First-principles data

- CuCr₂O₄(SO₄)₂ (space group P2₁/c, no. 14): DFT-r2SCAN formation energy from the elements -1.50 eV/atom
- calcium iridium platinum boride (Ca₂Ir₆Pt₃B₆) (space group P6/mmm, no. 191): DFT-r2SCAN average volume per atom 14.1 Å3/atom
- potassium rhodium oxide (K₄RhO₄) (space group I4/m, no. 87), compare: mixture: DFT (LDA) volume V calculated within the local density approximation (LDA) 16.70 Å3/atom, E_form calculated within the LDA -1.399 eV/atom, LDA max. site moment 1.19 μB
- CuPdAsS₂ (space group Cmc2₁, no. 36): DFT-PBE total magnetic moment per atom 0.00 μB per atom
- NaMg₂NSe (space group P4/mmm, no. 123): r2SCANh calculated direct band gap 1.21 eV, volumetric mass density 3.43 g cm⁻³, formation energy ΔEcp relative to the most competing phases 232 meV atom⁻¹
- erbium iridium boride (Er₂Ir₅B₄) (space group Fmmm, no. 69): DFT-PBE volumetric mass density 14.66 g cm⁻³, formation energy ΔEcp relative to the most competing phases -29 meV atom⁻¹, electronic DOS g(EF) 0.31 per eV per atom
- ScGaCl₂F₄ (space group P1, no. 1), spin-unpolarized: r2SCAN+U average volume per atom 16.8 Å3/atom
- KAs₂Te (space group Pnma, no. 62): r2SCAN+rVV10 formation energy ΔEcp relative to the most competing phases 14 meV atom⁻¹
- lanthanum manganese oxide (LaMnO₃) (space group P2₁/c, no. 14): r2SCAN+U volumetric mass density 6.59 g cm⁻³, formation energy ΔEcp relative to the most competing phases -36 meV atom⁻¹; vs experiment: LaMnO3 (pseudocubic distorted perovskite, Pnma): density = 6.89 g/cm³ (calculated from crystal structure)
- strontium ytterbium oxide (SrYb₂O₃) (space group P3̄m1, no. 164): r2SCANh average volume per atom 14.9 Å3/atom
- potassium gold sulfide (K₂Au₄S₃) (space group P4̄2₁m, no. 113): DFT-r2SCAN average volume per atom 25.4 Å3/atom
- CuNi(CN2)2 (space group P21/c): r2SCAN+rVV10 total magnetic moment per atom 0.00 μB per atom
- potassium praseodymium telluride (KPrTe₄) (space group P4/nbm, no. 125): DFT-r2SCAN average volume per atom 36.0 Å3/atom; vs experiment: volume = 34.89 Å³/atom (diffraction)
- GdAuAl4Ge2 (space group R-3m): DFT-r2SCAN average volume per atom 19.9 Å3/atom
- Sr2MgWO6 (space group C2/m): DFT-r2SCAN O₂ release energy 8.23 eV per molecule, mass loss as O₂ in the first decomposition step 10.0 %
- sodium silver fluoride (NaAgF₃) (space group Cc, no. 9): DFT-r2SCAN formation energy from the elements -1.97 eV/atom
- ZrTi₆Ta intermetallic (space group P6̄m2, no. 187): DFT-r2SCAN total magnetic moment per atom 0.00 μB per atom
- SmRu₂ intermetallic (space group R3̄m, no. 166): DFT-PBE compression modulus 157 GPa
- YbCuBi intermetallic (space group P6₃mc, no. 186): DFT-PBE formation energy from the elements -0.45 eV/atom
- cesium yttrium zinc telluride (CsYZnTe₃) (space group Cmcm, no. 63): DFT-r2SCAN calculated energy gap 1.80 eV
- CaPbTi2O6 (space group P4mm): DFT-r2SCAN average volume per atom 12.3 Å3/atom
- Th₂N₂Po (space group I4/mmm, no. 139): r2SCAN+rVV10 total magnetic moment per atom 0.00 μB per atom
- BiHgO₂Cl (space group Pnma, no. 62): r2SCAN+rVV10 volumetric mass density 7.71 g cm⁻³, formation energy ΔEcp relative to the most competing phases 57 meV atom⁻¹, cohesive energy Ec 3.08 eV/atom
- iron vanadium oxide (FeVO₃) (space group R3̄, no. 148), gap: HSE06, wavelength: 589, thickness: 500: r2SCAN+U with independent particles and HSE06's gap ε∞ (IPA) 6.75
- Cs2LiAsO4 (space group Cmc21): DD-r2SCANH with spin-orbit coupling Eg^dir − Eg (DD-r2SCANH) 0.01 eV
- Li₂ZnSiSe₄ (space group Pc, no. 7): DFT-r2SCAN mh* along the lightest direction 0.72 m₀, hole effective mass in the heaviest direction 2.08 m₀, hole density-of-states effective mass 1.89 m₀, vertical energy spacing from the valence band edge to the next band below 0.21 eV, minimum VB1–VB2 splitting over states near the VBM 0.01 eV, splitting between the spin-up and spin-down valence band maxima 0.00 eV
- Cr₂CCl₂ (space group P3̄m1, no. 164), transition: Néel: r2SCAN linear response paramagnetic Curie temperature θp from linear-response theory -310 K, width of the magnon spectrum calculated by linear response 583 meV, magnon velocity vm calculated by the linear-response method 96.0 km s⁻¹
- Zr₂MnCo₄Sn intermetallic (space group R3̄m, no. 166): DFT-r2SCAN site magnetic moment (max.) 3.58 μB, volume magnetization μ0M 0.69 T, unsigned degree of spin polarisation at EF 99 %, energy of the lowest non-ferromagnetic order relative to the ferromagnetic state 39 meV per magnetic atom
- lanthanum hafnium oxynitride (LaHfO₂N) (space group P2₁2₁2₁, no. 19): HSE06+D3 total magnetic moment per atom 0.00 μB per atom
- B2 ScCu: r2SCAN+rVV10 formation energy from the elements -0.26 eV/atom
- CsAu2Sb (space group I41/amd): DFT-HSE06 total magnetic moment per atom 0.00 μB per atom
- CuCN2 (space group Cmcm): DFT-r2SCAN volumetric mass density 3.94 g cm⁻³, formation energy ΔEcp relative to the most competing phases 318 meV atom⁻¹, cohesive energy Ec 4.95 eV/atom, electronic DOS g(EF) 0.22 per eV per atom